DFT results

Calculations on a two-dimensional crystal of Al2SeS with HSE06@PBE yield a calculated band gap of 2.84 eV.

With PET-OMat-S (machine-learned potential), we obtain for VMn (Pm-3m) a shear modulus (Hill average) of 115.3 GPa, a Young's modulus (Hill average) of 294.7 GPa, an elastic constant C11 of 441.1 GPa, an elastic constant C12 of 111.8 GPa, an elastic constant C44 of 90.50 GPa and a Poisson's ratio (Hill average) of 0.278.

Calculations on Mn2FePtNi4 (Pmm2, No. 25) (-1.5% biaxial strain in the (010) plane) with r²SCAN yield a density of states within about 0.2 eV of the Fermi level of 0.587 states/eV per atom, a spin polarisation near the Fermi level of -36.26 % and a largest spin moment on one atom of 3.607 μB.

Calculations on Hf3ZrO8 (I-42m, No. 121) (-2% uniaxial strain along [001]) with GGA-PBEsol yield a calculated smallest direct gap of 4.230 eV.

With GGA-PBEsol, we obtain for B1 FeO a net magnetic moment of 2.00 μB/atom.

Calculations on 6H-SiC (P6_3mc, No. 186) (+1.5% biaxial strain in the (0001) plane) with GGA-PBE yield a hole mass (harmonic mean over directions) of 0.519 m_e, an energy relative to the unstrained cell of 8.162 meV/atom and a mean in-plane stress, positive in tension of 8.144 GPa. Experiment gives unstrained SiC (6H, P63mc) a hole mass of 1 m_e.

With RPBE, we obtain for a sheet of HfSeTe (+4.8% biaxial strain in its plane) a calculated band gap of 0.67 eV.

Calculations on TlGaSb2 (P-4m2, No. 115) with SevenNet-l3i5 (machine-learned potential) yield a lowest optical phonon at the zone centre (negative if imaginary) of 30.71 cm⁻¹.

Calculations on rutile MgF2 (-0.8% uniaxial strain along [110]) with vdW-DF-C09 yield a mean electron effective mass of 0.52 m_e.

Calculations on hexagonal delafossite ScCuO2 with rigid-ion Morse (force field) yield a volume of 12.7 Å³/atom. Experimentally, ScCuO2 (P63/mmc) has a volume of 12.79 Å³/atom (250 K, diffraction).

Calculations on La3Si2 (P4/mbm, No. 127) (-2.4% biaxial strain in the (001) plane, other dimensions held) with LDA yield a density of states within about 0.2 eV of the Fermi level of 1.083 states/eV per atom, an energy relative to the unstrained cell of 15.90 meV/atom and a mean in-plane stress, positive in tension of -4.233 GPa.

Calculations on Ge2Sb2S5 (Cm) (-1% biaxial strain in the (001) plane) with r²SCAN yield a longest distance from S to its first shell of neighbours of 3.272 Å and a strain normal to the (001) plane of 0.386 %.

With WC, we obtain for NbTa2C3 (P-62m) (at 10 GPa) a density of states within about 0.2 eV of the Fermi level of 0.799 states/eV per atom.

With LDA, we obtain for CuGeO2 (Cmc2_1, No. 36) a density of states within about 0.2 eV of the Fermi level of 0.308 states/eV per atom.

With rSCAN, we obtain for Pb2HfTiO6 (R3m, No. 160) (remark: doubtful: it includes the strain energy of another functional's geometry) a formation energy of -2.74 eV/atom.

With revPBE, we obtain for SiGe (P3m1, No. 156) a calculated smallest direct gap of 0.196 eV.